According to TASK, Ca2SnSe2S [Imm2, No. 44] has a calculated bandgap energy of 1.89 eV.
At the DFT-PBEsol level, CdMgSTe [Pmm2, No. 25] ((100) in-plane biaxial strain of -1.5%) shows a minimum optical phonon frequency ω_min at the Γ point (imaginary modes negative) of 48.88 cm-1.
At the DFT-PBEsol level, YInCu [I4mm, No. 107] (remark: without LO-TO splitting) shows a highest Γ-point phonon frequency of 159 cm-1.
At the PBEsol+DMFT level, V2MoSi [Ama2] shows a highest long-lived on-site d-electron moment in the paramagnetic (PM) phase of 0.167 μ_B, a maximum instantaneous local moment of a d shell of 1.855 μ_B and a quasiparticle mass enhancement 1/Z of 1.219.
According to DFT-r2SCAN, Rb2ZnGeSe4 [I-42m, No. 121] ((100) in-plane biaxial strain of -2%) has a minimum optical phonon frequency ω_min at the Γ point (imaginary modes negative) of 49.77 cm-1, an average ε∞ of 4.978 and a long-wavelength index of refraction (isotropic average) of 2.231.
According to r2SCAN+D4+SOC, Ag3AsS4 [I-42m, No. 121] has a volume of 22.4 A^3/atom. In experiments on Ag3AsS4 (Pmn21), the volume is 22.33 Å³/atom (diffraction).
According to HSE12s, CsRbGeF4Br2 [I-4m2] has a volume of 27.5 A^3/atom.
According to HSE06+D3(BJ), CuInSe2 [Pm, No. 6] (at 0.5 GPa) has a calculated bandgap energy of 0.93 eV. Measurements on CuInSe2 (chalcopyrite, I-42d) at ambient pressure find a band gap of 1.04 eV.
At the DFT-HSE06 level, L12 VRh3 (uniaxial strain ε = +0.75% along [111]) shows a calculated bandgap energy of 0.00 eV.
At the DFT-HSE06 level, WO2 [Fm-3m, No. 225] (remark: without LO-TO splitting) shows a highest Γ-point phonon frequency of 524 cm-1.
At the PET-OMat-S (machine-learned potential) level, Mg5Ag3 [Cmmm] shows a B0 of 52 GPa.
According to vdW-DF2, TaMoPt2Al4 [Pmmm, No. 47] has an E_form of -0.49 eV/atom.
According to DFT-HSE06, Mg2Ti2Au2AgZn [P-4m2, No. 115] has a calculated bandgap energy of 0.00 eV.
At the DD-RSH-CAM level, InAl3N4 [Pm, No. 6] ((010) biaxial strain, ε∥ = +2%, ε⊥ = 0) shows a calculated bandgap energy of 3.48 eV.
At the DFT-r2SCAN level, ZrV2CN2 [Imm2] shows a volume of 10.1 A^3/atom.
According to DD-r2SCANH, PbB2SnO6 [R-3, No. 148] has a calculated bandgap energy of 6.24 eV.